Simulation summary

We ran DFT (r2SCAN) on titanite-type TaAlCaO5 and found that its atomic volume is 13 Å3/atom. In the lab, TaAlCaO5 (P21/c) shows a volume of 12.47 Å³/atom (170 K, diffraction).

We ran HLE16 on VCa2O3 (Immm, no. 71) (+0.8% uniaxial strain along [010]) and found that its largest local magnetic moment (spin contribution) is 2.877 μ_B.

We ran evGW@r2SCAN on AgRb4H5 (R-3m, no. 166) (on the lattice of Rb4KH5) and found that its calculated E_gap is 3.2 eV.

We ran hybrid DFT (HSE06) on Zn2HgCdS4 (I-4, no. 82) (on the lattice of CdHgZn2Se4) (remark: without LO-TO splitting) and found that its highest Γ-point phonon frequency is 254 1/cm.

When palmierite-type Ba3P2O8 is calculated with PET-OMAD-S (machine-learned potential), the direction-averaged lattice contribution to the thermal conductivity at room temperature is 1.587 W/(m K), the in-plane (⊥ c) lattice thermal conductivity at room temperature is 1.425 W/(m K), the c-axis phonon thermal conductivity κ_ph at room temperature is 1.911 W/(m K) and the κ_l,avg (300 K, no isotope scattering) is 1.591 W/(m K).

We ran DFT (r2SCAN) on TaAlPb2O6 (Fm-3m, no. 225) and found that its lowest zone-center optical phonon frequency (negative if imaginary) is 13.47 1/cm.

When CsNaH2 (R3m) is calculated with hybrid DFT (HSE06), the m_e* is 0.42 mₑ.

When B3N2As (I-4m2, no. 119) (-1.2% uniaxial strain along [001]) is calculated with PBEsol on HSE06 bands+SOC, the directionally averaged electron mobility at room temperature is 556.1 cm2/V·s, the μ_e along the stress axis at room temperature is 124.6 cm2/V·s, the μ_n (⊥ stress, avg., 300 K) is 771.8 cm2/V·s, the directionally averaged hole mobility at room temperature is 108.5 cm2/V·s, the hole mobility along the stress direction at room temperature is 29.03 cm2/V·s and the μ_p (⊥ stress, avg., 300 K) is 148.3 cm2/V·s.

We ran SG4 on Zn2Pb2Bi3As (C2) and found that its atomic volume is 33 Å3/atom.

When SnAs (P63/mmc) is calculated with WC, the density of states within about 0.2 eV of the Fermi energy is 0.279 states/eV per atom.

We ran hybrid DFT (HSE06) on Sn2Pb2Se2TeS (Cm, no. 8) (+1.6% uniaxial strain along [010]) and found that its calculated E_g (direct) is 0.591 eV, its strain-induced change in total energy is 1.325 meV per atom and its stress along the uniaxial loading direction (positive for tension) is 0.904 GPa.

We ran DFT (PBEsol) on SrBaAsBr (R3m, no. 160) and found that its Voigt–Reuss–Hill shear modulus is 13.25 GPa, its E_VRH is 34.25 GPa, its c11 is 50.67 GPa, its c12 is 19.77 GPa and its c13 is 13.83 GPa.

We ran DFT (r2SCAN) on Al3NiCoRu (P4mm, no. 99) (-2% biaxial strain in the (001) plane) and found that its (001) out-of-plane strain is 1.583 %.

When Sr4PBiO (I4mm, no. 107) is calculated with MACE-MPA-0+D3(BJ) (machine-learned potential), the lowest zone-center optical phonon frequency (negative if imaginary) is 52.17 1/cm.

We ran DFT (r2SCAN) on LiSb3O4Cl2 (Amm2) (+3% biaxial strain in the (100) plane, other dimensions held) and found that its lowest zone-center optical phonon frequency (negative if imaginary) is 51.50 1/cm.

When Cu2Ni3La (Cmmm, no. 65) is calculated with LDA (VWN), the density of states within about 0.2 eV of the Fermi energy is 0.591 states/eV per atom.

When AlNb (Cm, no. 8) is calculated with AM05, the density of states within about 0.2 eV of the Fermi energy is 0.602 states/eV per atom.

When Pt2Mn (Immm, no. 71) (on the lattice of VPt2) is calculated with DFT (PBEsol) (remark: without LO-TO splitting), the highest Γ-point phonon frequency is 221 1/cm.

We ran DFT-LDA on Hg4MgS3Te2 (R3m, no. 160) and found that its atomic volume is 28 Å3/atom.

We ran DFT (PBEsol) on W4SiC2P (P-6m2, no. 187) and found that its ΔH_f is 0.0 eV atom⁻¹.

When Ga2SeTe2 (Cc) (-1.5% biaxial strain in the (010) plane, other dimensions held) is calculated with GW (G0W0@r2SCAN), the calculated E_gap is 2.1 eV. In experiments on unstrained Ga2SeTe2 (defect zincblende, vacancies without long-range order, F-43m), the band gap is 1.27 eV (optical transmission and reflectance).

When Ag2TlNaTe2 (P-3m1, no. 164) is calculated with TM, the m_e* is 0.07 mₑ.

We ran PET-OMat-S (machine-learned potential) on Cs2TlGaSe6 (Cm) and found that its B_0 is 13 GPa.

We ran HISS on MnAg2GeS4 (I-4, no. 82) and found that its atomic volume is 22 Å3/atom.

When galena (PbS) (Fm-3m) (+3% uniaxial strain along [110]) is calculated with DFT (r2SCAN), the calculated E_gap is 0.4 eV. Experiment gives unstrained PbS (Fm-3m) a band gap of 0.41 eV (bulk).

We ran DFT (r2SCAN) on M'-yttrium tantalate (P2/c, no. 13) (-0.5% biaxial strain in the (010) plane) and found that its atomic volume is 12 Å3/atom. As measured, unstrained YTaO4 (P2/c) has a volume of 12.22 Å³/atom (diffraction).

We ran PET-MAD-S 1.6 (machine-learned potential) on Na3Fr2I2Br3 (C2/m, no. 12) and found that its atomic volume is 39 Å3/atom.

We ran rigid-ion Morse (force field) on LiNbO3-type zinc metatitanate (R3c, no. 161) (+3% biaxial strain in the (0001) plane, other dimensions held) and found that its strain-induced change in total energy is 25.45 meV per atom and its average in-plane normal stress (+ tensile, − compressive) is 12.49 GPa.

We ran DFT (r2SCAN) on RhIr2Te3S6 (C2/m, no. 12) and found that its atomic volume is 21 Å3/atom.

When InPd4Lu (F-43m, no. 216) is calculated with DFT (r2SCAN), the atomic volume is 18 Å3/atom.

We ran rev-vdW-DF2+U on cubic spinel V2MgO4 (+1.6% uniaxial strain along [001], other dimensions held) (remark: not the ground state) and found that its net magnetization is 0.6 Bohr magnetons per atom.

When CdZn2MgTe2Se2 (Pm, no. 6) is calculated with GW (G0W0@HSE06), the calculated E_gap is 1.9 eV.